Computed values

cubic ZrO2 (space group Fm-3m)
functional: vdW-DF-cx
remark: without LO-TO splitting
maximum zone-center phonon frequency (no LO-TO splitting): 568 cm-1
lab value: ZrO2 (monoclinic, P21/c): highest zone-centre phonon 753 cm⁻¹ (powder, Raman spectroscopy)

ordered InP0.5As0.5 (space group #156)
functional: DFT (PBEsol)
bulk modulus: 59 GPa

CuSe (space group F-43m)
functional: DFT (PBEsol)
density: 5.990 g/cm^3
mean nearest-neighbour (NN) spacing: 2.341 Å
cell parameter a: 5.406 Å
minimum distance from Cu to any other atom: 2.341 Å
lab value: CuSe (klockmannite, P63/mmc): density 6.122 g/cm³ (298 K, X-ray density)

ScInSiGeO7 (space group #1), -1.2% (001) biaxial strain
functional: DFT (PBEsol)
largest In–ligand distance in the first coordination shell: 2.286 Å
perpendicular strain ε_⊥ along the (001) normal: 1.211 %

tungsten titanium oxide (WTiO4) (space group #65), +1% (010) biaxial strain
functional: DFT (PBEsol)
largest O–ligand distance in the first coordination shell: 2.020 Å
perpendicular strain ε_⊥ along the (010) normal: -0.421 %

strontium ruthenium lead oxide (Sr2RuPbO6) (space group #87)
functional: WC
electronic DOS g(E_F): 0.226 states/eV per atom
spin polarization P close to the Fermi level: -52.13 %
largest atomic spin magnetic moment: 1.459 Bohr magnetons

lanthanum iron titanium oxide (La2FeTiO6) (space group #225)
functional: r2SCAN meta-GGA
density of states N(E) averaged over approximately E_F ± 0.2 eV: 0.237 states/eV per atom
spin polarization P close to the Fermi level: -99.79 %
largest atomic spin magnetic moment: 3.580 Bohr magnetons

Al2PAs (space group P3m1)
functional: DFT-LDA
θ_D from elastic constants: 450.3 K

SrGeCO (space group P3m1)
functional: DFT (PBEsol)
volume: 16.0 Å^3/atom

BaMnAsCl (space group #8), +1.2% (001) biaxial strain
functional: vdW-DF-C09
largest atomic spin magnetic moment: 4.153 Bohr magnetons
strain-induced change in total energy: 1.833 meV atom⁻¹
mean in-plane normal stress in the tension-positive convention: 0.857 GPa

ordered Ga0.5Al0.5N (space group #156), +2% (11-20) biaxial strain
functional: SevenNet-0 (machine-learned potential)
frequency of the lowest Γ-point optical mode (negative values denote imaginary frequencies): 177.0 cm-1

CuBiTe2 (space group R-3m), at 1.5 GPa
functional: r2SCAN meta-GGA
volume: 26.2 Å^3/atom

HfSeS (space group #164)
functional: optB88-vdW
remark: without LO-TO splitting
maximum zone-center phonon frequency (no LO-TO splitting): 320 cm-1

ordered Mg0.375Zn0.625O (space group #38)
functional: MACE-MPA-0 (machine-learned potential)
formation energy per atom: -2.01 eV atom⁻¹

GeSi5C6 (space group #156), at 4 gigapascals
functional: PET-MAD-S 1.6 (machine-learned potential)
volume: 10.4 Å^3/atom

rubidium thallium aluminum oxide (Rb6TlAlO6) (space group #8)
functional: DFT (PBE)
volume: 22.2 Å^3/atom

CdSn2O5 (space group Cmcm)
functional: DFT (PBEsol)
theoretical smallest valence-to-conduction band gap at the same k-point: 0.418 eV

aluminum yttrium oxide (AlYO3) (space group #156), -1% (0001) biaxial strain
functional: DFT (PBEsol)
remark: without LO-TO splitting
maximum zone-center phonon frequency (no LO-TO splitting): 736 cm-1

ZnHgSSe (space group R3m), +0.5% biaxial strain in the (0001) plane
functional: DFT (PBE)
theoretical band gap E_g: 0.28 eV

Hf2TiCN2 (space group #156)
functional: DFT (PBE)
density: 10.89 g/cm^3
mean nearest-neighbour (NN) spacing: 2.215 Å
cell parameter a: 3.187 Å
unit-cell edge length c: 7.714 Å
mean distance between the titanium site and the 6 closest atoms: 2.219 Å

niobium platinum telluride (NbPt2Te6) (space group #12)
functional: optB88-vdW
remark: doubtful: it includes the strain energy of another functional's geometry
formation energy per atom: -0.21 eV atom⁻¹

PbSi5N8 (space group R-3m)
functional: GFN1-xTB (tight binding)
Hill shear modulus: 157.1 GPa
Young's modulus (Voigt–Reuss–Hill average): 377.1 GPa
C11: 422.1 GPa
C12: 97.27 GPa
C13: 106.4 GPa

ordered Ba0.5Ca0.5CrO3 (space group #123)
functional: MACE-MPA-0 (machine-learned potential)
remark: not the ground state
C44: 71.16 GPa
Poisson's ratio from the Hill-averaged bulk and shear moduli: 0.301
v_L (polycrystal): 6.604 km/s
shear sound speed (polycrystalline): 3.523 km/s
θ_D from elastic constants: 511.5 K

B2NP (space group #35)
functional: PBE+D3
theoretical band gap E_g: 0.60 eV

holmium nickel sulfide (HoNi4S7) (space group #59)
functional: DFT (PBE)
cell parameter a: 4.393 Å
lattice constant b: 16.01 Å
unit-cell edge length c: 5.824 Å

ordered W0.5Mo0.5Te2, free-standing 2D crystal
functional: r2SCAN meta-GGA
remark: without LO-TO splitting
maximum zone-center phonon frequency (no LO-TO splitting): 284 cm-1

Pd6Ge2Si (space group P-6), +1.5% biaxial strain in the (0001) plane, other dimensions held
functional: r2SCAN meta-GGA
density of states N(E) averaged over approximately E_F ± 0.2 eV: 0.216 states/eV per atom

oldhamite (calcium sulfide), +0.75% (001) biaxial strain
functional: PBE+D3
remark: doubtful
electron band mass: 0.42 mₑ

intermetallic Pd3Au3Sn2 (space group #25), -1.6% (001) biaxial strain
functional: r2SCAN+rVV10
theoretical band gap E_g: 0.00 eV

ruthenium cobalt nickel silicide (RuCo2NiSi8) (space group #10), +1% (001) biaxial strain
functional: PET-OMat-S (machine-learned potential)
volume: 13.7 Å^3/atom

niobium tungsten titanium oxide (NbWTi2O8) (space group #71)
functional: DFT (PBEsol)
formation energy per atom: -2.70 eV atom⁻¹

silver manganese fluoride (AgMnF4) (space group #215)
functional: DFT (PBEsol)
volume: 17.4 Å^3/atom